Calculated properties

Within r2SCAN+D3(BJ), W3TiS4Se4 (P3m1) is found to have a volume of 20 Å³/atom. In experiments on C13H16Ru (P-1) at ambient pressure, the volume is 8.54 Å³/atom (100 K, diffraction). Within r2SCAN+D3(BJ), C13H16Ru (P-1) (at 8 GPa) is found to have a volume of 7 Å³/atom. Experiment gives unstrained Ca2GeO4 (Pnma) a volume of 14.46 Å³/atom (295 K, diffraction). K2NiF4-type calcium orthogermanate (+0.75% isotropic strain within the (001) plane) was studied in GGA-PBEsol, where its volume equals 12 Å³/atom. Ga2ZnY (P4/nmm) was studied in PET-OMAD-S (machine-learned potential), where its volume equals 19 Å³/atom. Within LDA, GaIn5N4Sb2 (Pmm2) is found to have a volume of 19 Å³/atom. Experiment gives Pt2U (Cmcm) a volume of 18.61 Å³/atom (diffraction). Pt2U (Cmcm) was studied in optPBE-vdW (remark: doubtful), where its volume equals 20 Å³/atom. Experimentally, NbS (P-6m2) has a volume of 15.55 Å³/atom (diffraction). niobium monosulfide (I4_1md) was studied in MACE-MPA-0 (machine-learned potential), where its volume equals 16 Å³/atom. In experiments on GeSe (Pnma) at ambient pressure, the volume is 22.91 Å³/atom (diffraction). germanium selenide (P6_3/mmc) (at 2 GPa) was studied in GGA-PBEsol, where its volume equals 21 Å³/atom. Within r²SCAN, Pt2Hf (I4/mmm) is found to have a volume of 17 Å³/atom. Li2IrCd (I4/mmm) was studied in SG4, where its volume equals 14 Å³/atom. Hg2Cd6S7Se (P3m1) (+2% biaxial strain in the (11-20) plane) was studied in HSE06, where its volume equals 27 Å³/atom. Within TPSS, ordered Ga0.6Al0.4As (I-4m2) (uniaxial strain ε = +3% along [100]) is found to have a volume of 24 Å³/atom. Ga2Ir2Fe2TiZr (P-4m2) was studied in MACE-MPA-0 (machine-learned potential), where its volume equals 14 Å³/atom. Within r²SCAN, Fe8Ag (I4/mmm) (spins ferromagnetic) is found to have a volume of 12 Å³/atom. WTa2SiC4 (P3m1) (+1.5% isotropic strain within the (0001) plane) was studied in GGA-PBEsol, where its volume equals 13 Å³/atom. BAl2P2As (P3m1) was studied in r²SCAN, where its volume equals 18 Å³/atom. Within HSEsol, AlCoRuMo (Pmmm) is found to have a volume of 13 Å³/atom. Fe3Co2Ga3 (R3m) (at 3 GPa) was studied in GGA-PBEsol, where its volume equals 11 Å³/atom. scheelite-type barium tungstate was studied in GGA-PBEsol, where its volume equals 17 Å³/atom. Experimentally, ZnAg (Pm-3m) has a volume of 15.72 Å³/atom (diffraction). Within AM05, B2 ZnAg is found to have a volume of 15 Å³/atom. Ca3SnF2 (Cmcm) (at 1.5 GPa) was studied in SevenNet-l3i5 (machine-learned potential), where its volume equals 22 Å³/atom. Within GGA-PBEsol, Hf4FeCuP2 (Pm) (+2% uniaxial strain along [001]) is found to have a volume of 16 Å³/atom. Ca4Co3Ir3Pb2 (R-3m) (+3% biaxial strain in the (0001) plane) was studied in r²SCAN, where its volume equals 20 Å³/atom. SnMnAgTlI6 (R3) was studied in MACE-MPA-0 (machine-learned potential), where its volume equals 39 Å³/atom.